Simulation summary

Q: What does r²SCAN give for Fr2CuAgTiS4 [#21] (-1% uniaxial strain along [010])?
A: The lowest optical phonon at the zone centre (negative if imaginary) is 22.31 cm⁻¹, the mean electronic relative permittivity is 4.907 and the long-wavelength refractive index (mean over directions) is 2.215.

Q: What does HSE give for Hf2RhAu3 [#99] (-0.5% uniaxial strain along [110])?
A: The density of states within about 0.2 eV of the Fermi level is 0.348 states/eV per atom, the energy relative to the unstrained cell is 0.368 meV/atom and the uniaxial stress, positive in tension is -1.344 GPa.

Task: estimate the M08-SO result for LiTiRuAs [F-43m].
Answer: calculated band gap 4.08 eV

Task: estimate the LDA result for MgYCuP2 [#8].
Answer: volume 17.9 Å³/atom

Experiment gives FeCo (Pm-3m) a volume of 11.66 Å³/atom (diffraction).
Q: What does mBEEF give for L10 FeCo [P4/mmm]?
A: The volume is 11.4 Å³/atom.

Q: What does PBE0-1/3 give for Ag2HgSnS3Se [#8]?
A: The calculated band gap is 2.00 eV.

Q: What does PET-OMAD-S (machine-learned potential) give for BaYPd2Al4 [#38]?
A: The bulk modulus is 69 GPa.

Q: What does GGA-PBEsol give for Nb2Cr3Mo [#166] (+1% biaxial strain in the (0001) plane, other dimensions held)?
A: The density of states within about 0.2 eV of the Fermi level is 1.242 states/eV per atom, the energy relative to the unstrained cell is 4.604 meV/atom and the mean in-plane stress, positive in tension is 4.963 GPa.

Task: estimate the PBEsol+U result for SrCrF6 [#149].
Answer: hole mass (harmonic mean over directions) 5.408 m_e, shear modulus (Hill average) 12.60 GPa, Young's modulus (Hill average) 33.89 GPa, elastic constant C11 42.72 GPa, elastic constant C12 26.25 GPa and elastic constant C13 33.28 GPa

Q: What does LDA give for Ti4RuAlN2 [#187]?
A: The density of states within about 0.2 eV of the Fermi level is 0.596 states/eV per atom.

Q: What does LDA give for BeHgS2 [#122]?
A: The formation energy is -0.72 eV/atom.

Q: What does HSE give for ZrTi2Ga4 [#139]?
A: The density of states within about 0.2 eV of the Fermi level is 0.462 states/eV per atom.

Task: estimate the GGA-PBEsol result for SrCaO2 [#123].
Answer: energy relative to the R-3m structure 24.06 meV/atom

Q: What does r2SCAN+SOC give for TiNbMoCu [#216]?
A: The density of states within about 0.2 eV of the Fermi level is 0.946 states/eV per atom and the mean Fermi velocity is 3.466 10⁵ m/s.

Q: What does SevenNet-0 (machine-learned potential) give for SrRu2Ge2 [I4/mmm]?
A: The volume is 19.8 Å³/atom.

Q: What does r²SCAN give for MoRu3 [#194] (on the lattice of MoCo3)?
A: The density of states within about 0.2 eV of the Fermi level is 0.728 states/eV per atom.

Q: What does r2SCAN+D3(BJ) give for GeAsSe [#52] (+2.25% uniaxial strain along [010])?
A: The longest distance from As to its first shell of neighbours is 2.471 Å and the mean transverse strain is -0.635 %.

Task: estimate the PET-OMat-S (machine-learned potential) result for Na2LaBiTe3S [#6].
Answer: bulk modulus 26 GPa

Q: What does GGA-PBEsol give for AlPSnS [#156]?
A: The calculated smallest direct gap is 1.001 eV.

Q: What does PET-OMAD-S (machine-learned potential) give for Cd7S2Se2Te3 [C2/m]?
A: The shear modulus (Hill average) is 26.80 GPa, the Young's modulus (Hill average) is 69.92 GPa, the Poisson's ratio (Hill average) is 0.305, the longitudinal speed of sound in a polycrystal is 3.693 km/s, the transverse speed of sound in a polycrystal is 1.958 km/s and the elastic Debye temperature is 227.1 K.

Q: What does SOGGA give for Sn2PbSTe2 [Cm]?
A: The volume is 28.6 Å³/atom.

Task: estimate the r²SCAN result for wurtzite-kesterite silver zinc tin sulfide (remark: without LO-TO splitting).
Answer: highest zone-center phonon 352 cm-1

Q: What does r²SCAN give for KYIn2Br6 [#146]?
A: The lattice constant a is 8.141 Å, the lattice constant c is 19.86 Å, the density is 3.658 g/cm³ and the mean distance to the nearest neighbour is 2.937 Å.

Q: What does TASK give for MgV2O5 [Cmcm]?
A: The magnetic moment is 0.25 μB/atom.